Calculated properties

rhombohedral Sr2NBr (space group R-3m, #166) by PBE+D4 → E_form -1.44 eV/atom
monoclinic indium gallium nitride (In5GaN6) (space group Cm, #8), -1.6% uniaxial deformation along [001] by GFN1-xTB (tight binding) → E_strain 0.990 meV per atom, tension-positive uniaxial stress -1.180 GPa
cubic cesium barium iodide (CsBaI3) (space group Pm-3m, #221) by AM05 (remark: doubtful) → hole effective mass (harmonic mean over directions) 1.553 m_e
monoclinic CsVAs2Te7 (space group C2, #5) by vdW-DF-C09 → max. atomic spin moment m_s 2.032 Bohr magnetons
rhombohedral Al7P3As2Sb2 (space group R3m, #160), ε_biax = -3% in the (0001) plane by r2SCAN → V/N 22.5 Å^3/atom
Ga2SeS (space group P3m1) by LDA → computed band-gap energy 0.90 eV
orthorhombic MgCrPBr (space group Pmm2, #25), shear strain of +3% between the [010] and [001] directions by PBEsol → DOS within ~0.2 eV of E_F 0.404 states/eV per atom, average Fermi velocity 2.786 10⁵ m/s, spin polarization near the Fermi level 100 %, max. atomic spin moment m_s 3.531 Bohr magnetons, E_strain 0.822 meV per atom, shearing stress 0.371 GPa
KNaO (space group F-43m), at 15 GPa by HSE06@PBE → computed band-gap energy 4.06 eV
tetragonal strontium zirconium tin oxide (Sr2ZrSnO6) (space group I4/m, #87) by PBE → lowest q = 0 optical phonon frequency ν_opt (minus sign if imaginary) -82.39 cm-1
tetragonal barium nickel vanadium oxide (Ba2NiVO6) (space group P4/mmm, #123) by PBE → E_form -2.12 eV/atom
PbSrZr2O6 (space group Cmmm) by PBE0@PBE → computed band-gap energy 5.03 eV
NiAs-type CrSb (space group P63/mmc, #194), pressurized to 2.5 GPa by LDA → V/N 18.1 Å^3/atom [experiment: CrSb (P63/mmc) at ambient pressure: volume = 19.88 Å³/atom (diffraction)]
violarite (FeNi2S4) (space group Fd-3m, #227), ε_biax = -0.5% in the (110) plane by PET-MAD-S 1.6 (machine-learned potential) → V/N 14.4 Å^3/atom [experiment: unstrained FeNi2S4 (Fd-3m): volume = 15.14 Å³/atom (diffraction)]
WNbTe4 (space group P-6m2) by rev-vdW-DF2 → mass density 8.380 g/cc, average nearest-neighbor distance 2.770 Å, unit-cell edge length a 3.601 Å, unit-cell edge length c 13.89 Å, average of the 6 shortest interatomic distances from the Nb site 2.793 Å
cubic Ag (space group Fm-3m, #225) by PBEsol → V/N 16.6 Å^3/atom [experiment: volume = 17.05 Å³/atom (293 K, diffraction)]
orthorhombic InB2N3 (space group Amm2, #38) by rVV10 → V/N 11.8 Å^3/atom
orthorhombic tantalum niobium carbide (Ta3NbC4) (space group Pmmm, #47) by PBE (remark: doubtful: the k-mesh, or the interpolation on it, may be too coarse) → DOS within ~0.2 eV of E_F 0.317 states/eV per atom
trigonal Sn3SeTe2 (space group P-3m1, #164), in the unit cell of Pb3SeTe2 by PBE → average nearest-neighbor distance 3.203 Å, average of the 6 shortest interatomic distances from the Sn site 3.226 Å
trigonal Ge2Si9C (space group P3m1, #156) by PET-MAD-S 1.6 (machine-learned potential) (remark: without LO-TO splitting) → highest Γ-point phonon frequency 749 cm-1
trigonal indium gallium antimonide (InGaSb2) (space group P3m1, #156) by PBEsol → B_0 46 GPa
tetragonal gallium aluminum arsenide (Ga2AlAs3) (space group I-4m2, #119) by GW (G₀W₀@PBE) → computed E_g^dir 1.392 eV
tetragonal GeSb2S2Te2 (space group I-4m2, #119) by PET-MAD-S 1.6 (machine-learned potential) → lowest q = 0 optical phonon frequency ν_opt (minus sign if imaginary) -163.6 cm-1
La5Sn3 (space group P63/mcm) by PBEsol → E_form -0.70 eV/atom
tetragonal intermetallic HfNbCr2Mo4 (space group P4/mmm, #123), +1% uniaxial deformation along [001] by PBEsol (remark: doubtful: the average over energy may be far from the value at the Fermi level itself, and can even change the other way) → DOS within ~0.2 eV of E_F 0.697 states/eV per atom